DFT results

1. ZrHfSi2O8 (I-4m2, No. 119), ε_biax = -1% in the (110) plane: PBE electron band mass 1.94 m0
2. LiBaCl3 (Pm-3m): PBE+D3 volume per atom 23 Å3/atom
3. NaTl2CrF6 (Fm-3m): r2SCAN magnetic moment 0.3 μ_B/atom
4. In4P2AsSb (R3m, No. 160): PBEsol a 4.303 Å, c-axis lattice parameter 42.33 Å, theoretical density 5.270 g/cc, ⟨dNN⟩ 2.594 Å
5. Mo3WSSe7, nanosheet, -1% in-plane biaxial strain: r2SCAN (remark: doubtful) CBM depth below vacuum 3.9 eV
6. Sn4Ge9Si3 (P3m1, No. 156): PBEsol volume per atom 25 Å3/atom
7. SiGe5N8 (Pm, No. 6), ε_biax = -0.75% in the (010) plane: PBEsol volume per atom 12 Å3/atom
8. hexagonal WO3 (P6/mmm, No. 191): PBEsol calculated lowest direct band-gap energy E_dir 1.341 eV [measured: WO3 (P21/c): smallest direct gap 3.5 eV (direct optical gap, photoelectrochemical)]
9. Ga3Ru (P42/mnm, No. 136): revPBE calculated lowest direct band-gap energy E_dir 0.761 eV
10. Sn3GeO8 (Immm), +1.5% biaxial strain in the (100) plane: r2SCAN volume per atom 12 Å3/atom
11. AgNb (P4/nmm, No. 129), ε_biax = -1% in the (001) plane: r2SCAN volume per atom 18 Å3/atom
12. V2NbTaO10 (Pm, No. 6), ε_biax = -1.2% in the (100) plane: PBEsol strain-induced change in total energy 4.182 meV/atom, mean in-plane stress (negative in compression) -4.260 GPa
13. In2NP (P-3m1): r2SCAN near-Fermi-level density of states (DOS, window half-width ≈ 0.2 eV) 0.336 states/eV per atom, average band velocity magnitude at EF 7.443 10⁵ m/s
14. ZrHf (P-6m2, No. 187), ε_biax = +3% in the (0001) plane: PET-OMat-S (machine-learned potential) frequency of the lowest Γ-point optical mode (negative values denote imaginary frequencies) 81.59 cm⁻¹
15. Hg2BiCl (R3m): PBE ΔHf -0.1 eV per atom
16. BiSb5S9, nanosheet: PBE IP 5.9 eV
17. W2Se3Te (P-3m1, No. 164): PBE+D3(BJ) hole conductivity effective mass (directional harmonic mean) 1.356 m0, relative energy vs. the P3m1 ordering with 6% heteroatomic pairs 1.049 meV/atom
18. GaAu2Ag (F-43m, No. 216): revPBE near-Fermi-level density of states (DOS, window half-width ≈ 0.2 eV) 0.355 states/eV per atom, average band velocity magnitude at EF 9.190 10⁵ m/s
19. Co3Fe (Cmmm, No. 65), ε_[001] = +1.5%, uniaxial: EAM (force field) volume per atom 11 Å3/atom
20. inverse spinel Co2NiO4 (Imma, No. 74): PBE+U ΔHf -1.3 eV per atom
21. cubic LaH2, initial symmetry I4/mmm: PET-OMat-S (machine-learned potential) total energy relative to the CaF₂-type structure 0.26 meV/atom
22. WZ InP: PBE compression modulus 59 GPa [measured: InP (F-43m): bulk modulus 71 GPa (from measured elastic constants)]
23. PbSnNb2O6 (P4/mmm): PBEsol near-Fermi-level density of states (DOS, window half-width ≈ 0.2 eV) 0.409 states/eV per atom
24. wurtzite MgS: PBE calculated lowest direct band-gap energy E_dir 3.473 eV
25. Ba2Si3Ge (C222, No. 21): r2SCAN near-Fermi-level density of states (DOS, window half-width ≈ 0.4 eV) 0.311 states/eV per atom
26. Ge2STe (Cm, No. 8), (100) biaxial strain, ε∥ = -2.25%, ε⊥ = 0: LDA ⟨dNN⟩ 2.565 Å, shortest Ge–X distance (X in the first shell) 2.484 Å, d_max from Ge to its first coordination shell 3.015 Å
27. hexagonal close-packed Sn: GFN1-xTB (tight binding) (remark: without LO-TO splitting) ω_max(Γ) 238 cm⁻¹ [measured: Sn (beta-Sn, body-centred tetragonal, I41/amd): highest zone-centre phonon 125.1 cm⁻¹ (300 K, Raman scattering)]
28. SnS (Fm-3m, No. 225), using the SnSe cell parameters: PBE compression modulus 33 GPa [measured: unstrained SnS (gamma): bulk modulus 86 GPa]
29. Ti2HfPb3O9 (Pmm2, No. 25): MACE-MPA-0 (machine-learned potential) (remark: without LO-TO splitting) ω_max(Γ) 719 cm⁻¹
30. Mn3SeO6 (R3, No. 146), using the Mn3WO6 cell parameters: PBEsol largest local spin magnetic moment μ_spin 4.352 μ_B
31. spinel Co2NiS4, (110) biaxial strain, ε∥ = -3.6%, ε⊥ = 0: PBE near-Fermi-level density of states (DOS, window half-width ≈ 0.4 eV) 0.455 states/eV per atom
32. CrVAs2Cl2 (P-6m2): rev-vdW-DF2 magnetic moment 0.1 μ_B/atom